Q: What does DFT-PBE give for a sheet of ZrPt3SeS7 (remark: doubtful)?
A: The CBM depth below vacuum is 5.25 eV.

Q: What does DFT-PBE give for the wurtzite ZnO(10-10) surface (8.5 Å thick film)?
A: The CBM depth below vacuum is 4.80 eV.
Experiment gives the (10-10) surface of ZnO (P63mc) an electron affinity of 4.6 eV ((10-10) face).

Q: What does PBE+D3(BJ) give for the AlPO4(001) surface (P21) (4.5 Å thick film)?
A: The CBM depth below vacuum is 2.81 eV.

Task: estimate the DFT-PBE result for the SnSi2CGe2(010) surface (Cm) (7.4 Å thick film).
Answer: CBM depth below vacuum 4.28 eV

Q: What does HSE06@PBE give for the CdZn2S3(100) surface (I-4m2) (5.9 Å thick film)?
A: The CBM depth below vacuum is 3.65 eV.

Task: estimate the HSE06@PBE result for the (110) surface of SiGeO4 (I41md) (8.6 Å film).
Answer: CBM depth below vacuum 4.86 eV

Task: estimate the DFT-PBEsol result for the ordered Mg0.8Zn0.2O(100) surface (C2/m) (4.3 Å thick film).
Answer: CBM depth below vacuum 3.91 eV

Q: What does optB86b-vdW give for a sheet of GaSe (P-6m2) (2 layers)?
A: The CBM depth below vacuum is 4.19 eV.
As measured, GaSe (phase not stated) has an electron affinity of 3.35 eV.

Q: What does DFT-PBEsol give for the (10-11) surface of TiO2 (P3121) (7.8 Å film)?
A: The CBM depth below vacuum is 4.59 eV.
Experiment gives TiO2 (rutile, P42/mnm) an electron affinity of 3.9 eV (approximate).

Q: What does MS2 give for a 2D slab of Ge2Al2S5 (P-3m1) (1L)?
A: The CBM depth below vacuum is 5.35 eV.

Task: estimate the r2SCAN+rVV10 result for a 2D slab of ZrSe3 (P21/m) (2-layer) (remark: doubtful: the result may owe much to the strain of another method's geometry).
Answer: CBM depth below vacuum 5.34 eV

Task: estimate the DFT-PBE result for a sheet of PbSiCTe (remark: doubtful).
Answer: CBM depth below vacuum 3.70 eV

Q: What does DFT (LDA) give for the (001) surface of Li2TiF6 (P42/mnm) (8.9 Å film)?
A: The CBM depth below vacuum is 3.66 eV.

Q: What does PBE+D3(BJ) give for a 2D slab of Mg2H2O3 (P-3m1) (2-layer)?
A: The CBM depth below vacuum is 1.01 eV.

Task: estimate the DFT (LDA) result for the ordered Ge0.75Si0.25(10-10) surface (P63mc) (H-capped slab of thickness 6.9 Å).
Answer: CBM depth below vacuum 3.52 eV

Task: estimate the HSEsol result for the chalcopyrite MgSiAs2(110) surface (I-42d) (8.4 Å thick film).
Answer: CBM depth below vacuum 4.12 eV

Q: What does vdW-DF-C09 give for the Al2NP(11-20) surface (P3m1) (3.4 Å thick film)?
A: The CBM depth below vacuum is 3.02 eV.

Task: estimate the PBE+D3(BJ) result for a 2D slab of WS2 (P63/mmc) (3-layer).
Answer: CBM depth below vacuum 3.97 eV
In experiments on WS2 (R3m), the electron affinity is 3.62 eV (film, 1 layer, inverse photoemission with UPS).

Task: estimate the HSE06@PBE result for a sheet of WMo2S6 (Cm) (1 layer).
Answer: CBM depth below vacuum 3.61 eV

Q: What does DFT-PBEsol give for the B2NP(11-20) surface (P3m1) (7.2 Å thick film)?
A: The CBM depth below vacuum is 3.98 eV.

Task: estimate the rSCAN result for a 2D slab of HfSSe (P3m1) (2-layer) (remark: doubtful).
Answer: CBM depth below vacuum 5.08 eV

Task: estimate the DFT-HSE06 result for the (11-20) surface of K2CdZnBi2 (P-6m2) (9.6 Å film).
Answer: CBM depth below vacuum 3.01 eV

Q: What does DFT-r2SCAN give for the (11-20) surface of K2HCl (R-3m) (8.6 Å film)?
A: The CBM depth below vacuum is 0.59 eV.

Task: estimate the DFT (LDA) result for the (100) surface of rutile SnO2 (P42/mnm) (9.5 Å film).
Answer: CBM depth below vacuum 6.82 eV
In experiments on SnO2 (P42/mnm), the electron affinity is 4.8 eV.